According to r²SCAN+rVV10, the (100) surface of BaMnTe2 (space group Pnma) has a surface formation energy of 0.5 J m-2.

At the r²SCAN+rVV10, from the Fermi surface level, Sb2Br9 (space group P-3m1) shows a mean plasma frequency of 1.57 eV.

According to r2SCAN, Hg3BeTe4 (space group P-43m) has a r2SCAN high-frequency relative permittivity of 11.57.

According to r2SCAN, MgRh6P4 (space group P-6m2) has a solar absorptance of a flat surface of 49 %, a luminous transmittance in daylight (10 nm film) of 26 %, a localised surface plasmon Q factor (−ε1/ε2) for 633 nm light of 0.00, a spectral reflectance at 633 nm of 49 %, a reflectivity difference ΔR between polarisations at λ = 633 nm of 3 points and an imaginary part of the interband dielectric function averaged over 800–2500 nm of 28.3.

At the r2SCAN level, the (100) surface plane of half-Heusler TiPtGe shows a surface formation energy of 2.2 J m-2.

According to r²SCAN+rVV10, Na5Tm4Si4O16F (space group I-4) has a volume per atom of 11 Å^3/atom.

According to perturbation theory (r²SCAN), Bi3InS6 (space group R3m) has a high-frequency dielectric constant used as input to AMSET of 10.5.

According to r²SCAN, harmonic, Sc4SiSe3 (space group I4/mmm) (element: Si) has an RMS displacement of Si along one axis at 298 K (r2SCAN) of 0.078 angstrom.

According to r2SCAN, Cd3InO4 (space group I-42m) has a volume per atom of 16 Å^3/atom.

According to r2SCAN, HgPb4 (space group R-3m) has a formation energy from the elements of 0.0 eV per atom.

According to PBEsol, rammelsbergite (NiAs2) (space group Pnnm) has a resistivity of a square wire of width 8 nm at 300 K of 26.9 μΩ·cm.

According to r²SCAN+rVV10, Ca3N (space group P63/mcm) has a reflectivity difference ΔR between polarisations at λ = 1064 nm of 15 points.

According to r2SCAN, the (001) surface of Ta3Al (space group Cmcm) has a surface formation energy of 2.5 J m-2.

At the r²SCAN+rVV10 level, BeIn2Te4 (space group I-4) shows a maximum M2 (longitudinal acoustic mode) of 83.10 10⁻¹⁵ s³/kg, a largest Brillouin scattering figure of merit n⁷p²/ρv of 1963 10⁻⁹ m² s/kg, a pressure derivative of the average refractive index (dn/dP) of 28.61 10⁻³ per GPa and a highest photoelastic stress coefficient of 56.62 per TPa.

According to r2SCAN, Sr5Hg2 (space group C2/c) has a reflectivity difference ΔR between polarisations at λ = 555 nm of 2 points.

According to r2SCAN, Er2GeSi2 (space group Immm) has a volumetric mass density of 7.70 g cm⁻³, a formation energy with respect to competing phases of 37 meV per atom and a density of states at the Fermi level of 0.24 per eV per atom.

According to phonons alone in r²SCAN, at 300 K, La5AsS4 (space group I4/mmm) has an electron λ_mfp (300 K, r2SCAN, any SOC correction applied) of 7.5 nm and a resistivity due to electron-phonon scattering at 300 K of 22.27 μΩ·cm.

At the r2SCAN level, CuMg2InSe4 (space group I-42m) shows a r2SCAN high-frequency relative permittivity of 6.37.

At the r2SCAN level, Ir2ZrSi (space group Pnma) shows a volume per atom of 16 Å^3/atom.

According to DD-r²SCANH with spin-orbit coupling, ordered CdSe0.25S0.75 (space group Pmn21) has a difference between the lowest direct and fundamental band gaps (E_dir − Eg) in DD-r2SCANH of 0.00 eV.

According to Boltzmann equation in r²SCAN, with Bi's mass set to 74.9, CaMn2Bi2 (space group P-3m1) (temperature: 300, mass of: Bi, mass: 74.9) (remark: without scattering by spins) has a b-axis lattice thermal conductivity at 300 K (BTE, r2SCAN) with the atomic mass of one element changed of 4.00 W/mK and a κph ∥ c (300 K, phonon BTE, DFT-r2SCAN, modified mass for one element) of 3.94 W/mK.

According to r²SCAN+rVV10, Ta3VSe6 (space group P6322) has a calculated energy band gap of 0.0 eV.

According to r²SCAN+rVV10, Ca4Au5Ge3 (space group Cm) has a total magnetic moment per atom of 0.0 μ_B/atom.

At the r2SCAN level, HfV2Ga4 (space group I4/mmm) shows a largest local moment of 1.38 μ_B, a μ0M of 0.00 T, a magnitude of the spin polarization at the Fermi level of 0.00 % and an energy gain of the FM state over the most stable alternative spin configuration of -94 meV per magnetic atom.

At the r²SCAN+rVV10 level, BiInTe2 (space group R-3m) (remark: without scattering by electrons) shows a phononic thermal conductivity κph parallel to the crystallographic a axis at 300 K from the BTE at the r2SCAN level of 1.57 W/mK, a b-axis lattice thermal conductivity at 300 K from the Boltzmann transport equation with r2SCAN of 1.57 W/mK, a c-axis lattice thermal conductivity at 300 K from the Boltzmann transport equation with r2SCAN of 1.36 W/mK, an isotopically pure average lattice thermal conductivity at 300 K (r2SCAN, BTE) of 1.51 W/mK and a largest eigenvalue of κ_lat (r2SCAN, phonon BTE, T = 300 K) of 1.57 W/mK.

According to rev-vdW-DF2, NOF (space group P212121) has a formation energy from the elements of -0.5 eV per atom.

According to r2SCAN, BaMg4Pb2 (space group P42/mnm) (no spin) has a shear modulus of elasticity of 20.2 GPa and a Young's modulus of elasticity of 51.4 GPa.

At the r²SCAN+D4 level, PtTe (space group R-3m) shows a volume per atom of 23 Å^3/atom. Measurements on it find a volume of 22.65 Å³/atom (diffraction).

According to PBEsol, Hf4PdCu (space group Cmmm) has a total magnetic moment per atom of 0.0 μ_B/atom.

At the r2SCAN level, CaIrSi3 (space group I4mm) shows a bulk modulus K of 119 GPa.

At the r2SCAN level, ZrCo4B4 (space group P42/n) shows a largest local moment of 0.70 μ_B, a μ0M of 0.00 T, a magnitude of the spin polarization at the Fermi level of 0.00 % and an energy gain of the FM state over the most stable alternative spin configuration of -26 meV per magnetic atom.

At the HSE06 level, luzonite Ga0.75Al0.25As shows a volume per atom of 23 Å^3/atom.